Calculated properties

[r2SCANh] monoclinic beryllium hexaaluminate (P2₁/c): theoretical energy band gap = 7.41 eV
[r2SCAN+rVV10] zinc-blende manganese sulfide (remark: in its own antiferromagnetic order): magnetic moment per atom = 0.00 μ_B/atom
[optB86b-vdW] perovskite gadolinium manganite: local spin moment on Gd = 6.77 Bohr magnetons, local spin moment on Mn = 3.24 Bohr magnetons
[vdW-DF-cx] RhSn2 (I4/mcm): enthalpy of formation = -0.42 eV atom⁻¹
[GGA-PBEsol] alpha-cobalt(II) iodide (P-3m1): average volume per atom = 26.2 Å³/atom
[r2SCAN+D3] tetradymite-type Sb₂Te₂Se (R-3m): a-axis lattice constant = 4.196 Å, lattice constant c = 30.472 Å; vs experiment: a = 4.178, c = 29.896 Å (rhombohedral tetradymite, 300 K, hexagonal setting, powder XRD)
[rVV10] pyrite-type platinum diarsenide: enthalpy of formation = -0.45 eV atom⁻¹; vs experiment: formation enthalpy = -175.7 kJ/mol (powder, 298 K, torsion effusion decomposition pressures)
[GGA-PBEsol] B1 zirconium nitride: bulk modulus K = 271 GPa; vs experiment: bulk modulus = 248 GPa